Computed values

Calculations on tetragonal LiRhF4 (space group I41md) with DFT-r2SCAN yield a wave-like tunneling fraction of the lattice thermal conductivity at 300 K from the Boltzmann transport equation with r2SCAN of 6 %, a κph anisotropy (most conductive over least conductive direction) at T = 300 K in r2SCAN of 1.2, a minimum over directions of the r2SCAN lattice thermal conductivity (LTC) at 300 K of 4.56 W m-1 K-1, a r2SCAN average phonon linewidth-to-frequency ratio at 300 K of 3.1 %, a lattice thermal conductivity along the most conductive direction at 300 K (BTE, r2SCAN) of 5.59 W m-1 K-1 and a phonon mean-free-path at a normalised accumulated thermal conductivity of 0.5 at 300 K (Peierls–Boltzmann equation, r²SCAN) of 20.0 nm.

With Boltzmann equation in r2SCAN, we obtain for trigonal CaAs2O6 (space group P-31m) a wave-like tunneling fraction of the lattice thermal conductivity at 300 K from the Boltzmann transport equation with r2SCAN of 2 %, an average κL (r2SCAN, 300 K) of 17.1 W m-1 K-1, a ratio of κL in the most conductive direction to that in the least conductive at 300 K (Boltzmann transport, r²SCAN) of 2.79, a r2SCAN BTE phonon thermal conductivity κph in the direction of poorest heat conduction at 300 K of 7.80 W m-1 K-1 and an average phonon broadening relative to mode frequency at 300 K from the BTE with the r2SCAN functional of 0.9 %.

Calculations on orthorhombic Cu2ZnSiSe4 (copper zinc silicon selenide) (space group Pmn21) with Boltzmann equation in r2SCAN yield a wave-like tunneling fraction of the lattice thermal conductivity at 300 K from the Boltzmann transport equation with r2SCAN of 3 %, an average κL (r2SCAN, 300 K) of 4.9 W m-1 K-1, a ratio of κL in the most conductive direction to that in the least conductive at 300 K (Boltzmann transport, r²SCAN) of 1.26, a r2SCAN BTE phonon thermal conductivity κph in the direction of poorest heat conduction at 300 K of 4.31 W m-1 K-1 and an average phonon broadening relative to mode frequency at 300 K from the BTE with the r2SCAN functional of 2.1 %.

With DFT-r2SCAN, we obtain for rutile ZnF2 (space group P42/mnm) a wave-like tunneling fraction of the lattice thermal conductivity at 300 K from the Boltzmann transport equation with r2SCAN of 5 %, a ratio of κL in the most conductive direction to that in the least conductive at 300 K (Boltzmann transport, r²SCAN) of 1.32, a r2SCAN BTE phonon thermal conductivity κph in the direction of poorest heat conduction at 300 K of 7.02 W m-1 K-1, an average phonon broadening relative to mode frequency at 300 K from the BTE with the r2SCAN functional of 3.2 %, a lattice thermal conductivity along the most conductive direction at 300 K (BTE, r2SCAN) of 9.26 W m-1 K-1 and a phonon mean-free-path at a normalised accumulated thermal conductivity of 0.5 at 300 K (Peierls–Boltzmann equation, r²SCAN) of 12.1 nm.

Calculations on monoclinic ThTi2O6 (thorium titanate) (space group C2/c) with DFT-r2SCAN yield a wave-like tunneling fraction of the lattice thermal conductivity at 300 K from the Boltzmann transport equation with r2SCAN of 14 %, a ratio of κL in the most conductive direction to that in the least conductive at 300 K (Boltzmann transport, r²SCAN) of 1.76, a r2SCAN BTE phonon thermal conductivity κph in the direction of poorest heat conduction at 300 K of 3.16 W m-1 K-1, an average phonon broadening relative to mode frequency at 300 K from the BTE with the r2SCAN functional of 3.0 %, a lattice thermal conductivity along the most conductive direction at 300 K (BTE, r2SCAN) of 5.56 W m-1 K-1 and a phonon mean-free-path at a normalised accumulated thermal conductivity of 0.5 at 300 K (Peierls–Boltzmann equation, r²SCAN) of 37.6 nm.

With DFT-r2SCAN, we obtain for orthorhombic CdSeO3 (cadmium selenite) (space group Pnma) a wave-like tunneling fraction of the lattice thermal conductivity at 300 K from the Boltzmann transport equation with r2SCAN of 8 %, a ratio of κL in the most conductive direction to that in the least conductive at 300 K (Boltzmann transport, r²SCAN) of 1.30, a r2SCAN BTE phonon thermal conductivity κph in the direction of poorest heat conduction at 300 K of 3.30 W m-1 K-1, an average phonon broadening relative to mode frequency at 300 K from the BTE with the r2SCAN functional of 3.3 %, a lattice thermal conductivity along the most conductive direction at 300 K (BTE, r2SCAN) of 4.30 W m-1 K-1 and a phonon mean-free-path at a normalised accumulated thermal conductivity of 0.5 at 300 K (Peierls–Boltzmann equation, r²SCAN) of 16.5 nm.

Calculations on tetragonal Ra2IBrF2 (space group P4/nmm) with DFT-r2SCAN yield a wave-like tunneling fraction of the lattice thermal conductivity at 300 K from the Boltzmann transport equation with r2SCAN of 8 %, a ratio of κL in the most conductive direction to that in the least conductive at 300 K (Boltzmann transport, r²SCAN) of 2.21, a r2SCAN BTE phonon thermal conductivity κph in the direction of poorest heat conduction at 300 K of 0.71 W m-1 K-1, an average phonon broadening relative to mode frequency at 300 K from the BTE with the r2SCAN functional of 2.8 %, a lattice thermal conductivity along the most conductive direction at 300 K (BTE, r2SCAN) of 1.56 W m-1 K-1 and a phonon mean-free-path at a normalised accumulated thermal conductivity of 0.5 at 300 K (Peierls–Boltzmann equation, r²SCAN) of 10.1 nm.

With Boltzmann equation in r2SCAN, we obtain for clinopyroxene zinc metasilicate a wave-like tunneling fraction of the lattice thermal conductivity at 300 K from the Boltzmann transport equation with r2SCAN of 17 % and a directionally averaged lattice thermal conductivity κL at 300 K from the r2SCAN phonon BTE of 3.42 W m-1 K-1.

Calculations on tetragonal PtSe (space group P42/mmc) with DFT-r2SCAN yield a wave-like tunneling fraction of the lattice thermal conductivity at 300 K from the Boltzmann transport equation with r2SCAN of 0.0 %, a ratio of κL in the most conductive direction to that in the least conductive at 300 K (Boltzmann transport, r²SCAN) of 1.14, a r2SCAN BTE phonon thermal conductivity κph in the direction of poorest heat conduction at 300 K of 35.04 W m-1 K-1, an average phonon broadening relative to mode frequency at 300 K from the BTE with the r2SCAN functional of 0.3 %, a lattice thermal conductivity along the most conductive direction at 300 K (BTE, r2SCAN) of 39.89 W m-1 K-1 and a phonon mean-free-path at a normalised accumulated thermal conductivity of 0.5 at 300 K (Peierls–Boltzmann equation, r²SCAN) of 181.5 nm.

Calculations on hexagonal NdPO4 (neodymium(III) phosphate) (space group P6222) with Boltzmann equation in r2SCAN yield a wave-like tunneling fraction of the lattice thermal conductivity at 300 K from the Boltzmann transport equation with r2SCAN of 5 %, an average κL (r2SCAN, 300 K) of 4.8 W m-1 K-1, a ratio of κL in the most conductive direction to that in the least conductive at 300 K (Boltzmann transport, r²SCAN) of 1.80, a r2SCAN BTE phonon thermal conductivity κph in the direction of poorest heat conduction at 300 K of 3.78 W m-1 K-1 and a r2SCAN average phonon linewidth-to-frequency ratio at 300 K of 1.5 %. When NdPO4 (P21/c) is measured, the thermal conductivity is 3.05 W/(m K) (polycrystal, 298 K, from thermal diffusivity).

With Boltzmann equation in r2SCAN, we obtain for orthorhombic perovskite strontium zirconium oxide (space group Pnma) a wave-like tunneling fraction of the lattice thermal conductivity at 300 K from the Boltzmann transport equation with r2SCAN of 15 %, a directionally averaged lattice thermal conductivity κL at 300 K from the r2SCAN phonon BTE of 3.84 W m-1 K-1, a ratio of κL in the most conductive direction to that in the least conductive at 300 K (Boltzmann transport, r²SCAN) of 1.07, a r2SCAN BTE phonon thermal conductivity κph in the direction of poorest heat conduction at 300 K of 3.72 W m-1 K-1, an average phonon broadening relative to mode frequency at 300 K from the BTE with the r2SCAN functional of 3.1 % and a κL (r2SCAN, T = 300 K, grain size 20 nm) of 2.2 W m-1 K-1. Experiment gives it a thermal conductivity of 0.0226 W/(cm K) (ceramic, 298.2 K, 88% dense).

With Boltzmann equation in r2SCAN, we obtain for Nd2Si2O7 (space group P21/c) a wave-like tunneling fraction of the lattice thermal conductivity at 300 K from the Boltzmann transport equation with r2SCAN of 14 % and a r2SCAN average phonon linewidth-to-frequency ratio at 300 K of 1.8 %.